Computed values

Cs2Ba3Cu2Sb2S10 [P-1], Sn-on-Sb substitution (SnSb), site fraction 1/4
functional: M05-2X
M_tot per cell: 1 Bohr magnetons
largest single-site spin moment (m_max): 0.210 Bohr magnetons

Y2Ni4GeAs3 [P-4m2], Co-on-As substitution (CoAs) (5-fold site), x_Co = 16.7%
functional: r2SCAN
electronic DOS in a window of about ±0.4 eV centered on the Fermi energy: 0.539 states/eV per atom
spin polarization around the Fermi energy: -13.93 %
M_tot per cell: 2.921 Bohr magnetons
largest single-site spin moment (m_max): 1.985 Bohr magnetons

(11-20) CaCuZnAl surface [R3m], thickness t = 4.2 Å
functional: r2SCAN+D3(BJ)
calculated bandgap energy: 0.00 eV

Sc2HfIn3 [P4/mmm], neutral Hf-on-In antisite (HfIn) (next to 4 Hf, 4 In and 4 Sc), 24-site supercell
functional: PBEsol
electronic DOS in a window of about ±0.4 eV centered on the Fermi energy: 0.880 states/eV per atom

Mg3Ir2PtIn3 [P-62m]
functional: vdW-DF-C09
remark: doubtful: it includes the strain energy of another functional's geometry
formation energy from the elements: -0.34 eV/atom

HfNbCoSi2 [C2/m]
functional: r2SCAN
volume per atom: 14.7 A^3/atom

HfTa2TiSe8 [Cm]
functional: LDA
remark: doubtful: it includes the strain energy of another functional's geometry
formation energy from the elements: -1.00 eV/atom

tetradymite-type Sb2SeTe2 [R-3m], lutetium replacing antimony, 1/14 substitution
functional: optB88-vdW
remark: doubtful: it includes the strain energy of another functional's geometry
substitution energy: -3.43 eV

(001) ScAgTe2 surface [P-421m], thickness t = 13.7 Å
functional: r2SCAN
surface energy: 0.32 J/m²

MgZn5B2N6 [I4/mmm]
functional: r2SCAN
crystallographic density Dx: 5.219 g/cm³
average nearest-neighbour interatomic distance: 1.731 Å
a: 4.313 Å
c-axis lattice parameter: 15.63 Å
average nearest-neighbor distance around Mg (CN = 4): 2.156 Å
average nearest-neighbor distance around Zn (CN = 4): 2.163 Å

(11-20) BaOsF6 surface [R-3], thickness t = 7.5 Å
functional: r2SCAN
magnetic moment per atom: 0.25 μB/atom

InAlS2 [I4/mcm]
functional: r2SCAN
formation energy from the elements: -1.03 eV/atom

(10-11) PtAg2 surface [P-3m1], thickness t = 6.9 Å
functional: PBEsol
surface energy: 1.65 J/m²

NbAu2 [P6/mmm], Mn-on-Nb substitution (MnNb), site fraction 1/9
functional: PBEsol
electronic DOS in a window of about ±0.4 eV centered on the Fermi energy: 0.388 states/eV per atom
spin polarization around the Fermi energy: 6.66 %
largest single-site spin moment (m_max): 3.865 Bohr magnetons

cubic Cs2NaScH6 [Fm-3m, cubic], neutral sodium-on-scandium antisite defect, 40-atom cell
functional: HSE06
average nearest-neighbor outward relaxation at the defect site: 0.189 Å
displacement d_max of the most displaced host atom: 0.189 Å

LaTi2Ga4 [I4/mmm], (100) surface, 3.4 Å film
functional: PBEsol
surface energy: 1.64 J/m²

wurtzite AlN [P63mc]
functional: TPSS
volume per atom: 10.5 A^3/atom
measured: volume 10.43 Å³/atom (diffraction)

Li2Cu2TeO6 [C2/m], Na-on-Li substitution (NaLi), site fraction 1/8
functional: r2SCAN
substitution energy: 0.51 eV

(110) HfZrGa2 surface [I41md], thickness t = 6.8 Å
functional: LDA
remark: doubtful: it includes the strain energy of another functional's geometry
surface energy: 1.94 J/m²

LaGe2TaO8 [I-4], Al-on-Ge substitution (AlGe) (site 1 of 2), site fraction 1/4
functional: PBEsol
substitution energy: -1.27 eV

Au3InSb2 [Cmcm]
functional: optB88-vdW
calculated bandgap energy: 0.00 eV

(010) HgZnS2 surface [Pmc21], thickness t = 13.8 Å
functional: GW (G0W0 from PBE)
calculated direct band gap: 2.112 eV

(100) Ca5LaN4 surface [C2/m], thickness t = 7.6 Å
functional: LDA
calculated bandgap energy: 0.00 eV

(110) RuRhAlSi surface [F-43m], thickness t = 6.2 Å
functional: HSE12s
remark: doubtful: it includes the strain energy of another functional's geometry
surface energy: 1.96 J/m²